DFT results

PET-OMAD-S (machine-learned potential) predicts that Hf4MnRh3 (P4/mmm) (+2.4% uniaxial strain along [110], other dimensions held) has a strain energy per atom of 7.164 meV/atom and a uniaxial tensile stress (negative in compression) of 5.734 GPa.
N12 gives PbGeSeO6 (No. 149) (-1.5% uniaxial strain parallel to [0001]) a theoretical energy gap of 1.72 eV.
r2SCAN meta-GGA gives AlTi5ZrP2 (No. 38) a ρ of 4.742 g/cm3, an average nearest-neighbor distance of 2.588 Å, a unit-cell edge length a of 3.602 Å, a lattice parameter b of 11.81 Å, a lattice parameter c of 6.908 Å and an average distance from the P site to its 9 nearest neighbors of 2.679 Å.
GGA-PBEsol gives TiAg2Al5 (I4/mmm) an elastic modulus C33 of 142.0 GPa, an elastic modulus C44 of 65.52 GPa, a ν_H of 0.262, a longitudinal sound velocity v_l (polycrystalline) of 6.045 km s⁻¹, a transverse acoustic velocity v_T in polycrystalline form of 3.435 km s⁻¹ and a Θ_D (elastic) of 452.9 K.
MACE-MPA-0 (machine-learned potential) gives Cd2Pb2S3Se (No. 25) an E_f of -0.47 eV atom⁻¹.
TASK predicts that Al2MoSbO8 (No. 65) (remark: not the ground state) has a hole conductivity effective mass (directional harmonic mean) of 1.434 m_e and a highest spin magnetic moment among all atomic sites of 0.976 μ_B.
HSE06 hybrid DFT predicts that Si2CN4 (Aea2) has a unit-cell edge length a of 5.485 Å, a lattice parameter b of 13.90 Å, a lattice parameter c of 4.858 Å, a ρ of 2.227 g/cm3, an average nearest-neighbor distance of 1.488 Å and a shortest center-to-vertex distance in the N coordination polyhedron of 1.198 Å. When it is measured, a = 5.44, b = 13.58, c = 4.81 Å (powder, diffraction, on the paper's own axes).
r²SCAN+rVV10 predicts that ZrW3S6Te2 (No. 44) (+1% uniaxial strain parallel to [001]) has an electronic DOS in a window of about ±0.4 eV centered on the Fermi energy of 0.366 states/eV per atom.
r2SCAN meta-GGA gives Bi2SnPb (No. 225) a ρ of 10.26 g/cm3, an average nearest-neighbor distance of 3.394 Å, a unit-cell edge length a of 7.839 Å and an average distance from the Pb site to its 8 nearest neighbors of 3.394 Å.
TASK gives ZnO (No. 156) ((0001) plane strained biaxially by +1.2%) a hole conductivity effective mass (directional harmonic mean) of 0.777 m_e. Experimentally, unstrained ZnO (wurtzite, P63mc) has a hole mass of 0.59 m_e.
PET-OMat-S (machine-learned potential) predicts that AlNb4Mo5 (P4/mmm) has an elastic modulus C44 of 36.87 GPa, a ν_H of 0.378, a longitudinal sound velocity v_l (polycrystalline) of 5.559 km s⁻¹, a transverse acoustic velocity v_T in polycrystalline form of 2.463 km s⁻¹ and a Θ_D (elastic) of 324.1 K.
r2SCAN meta-GGA predicts that CsNa2Sb (R3m) has a theoretical energy gap of 0.50 eV.